DFT results

We ran DFT (LDA) on Cs2CuCl4 (Pnma) and found that its volume is 28.9 Å³/atom. In experiments on it, the volume is 32.85 Å³/atom (diffraction).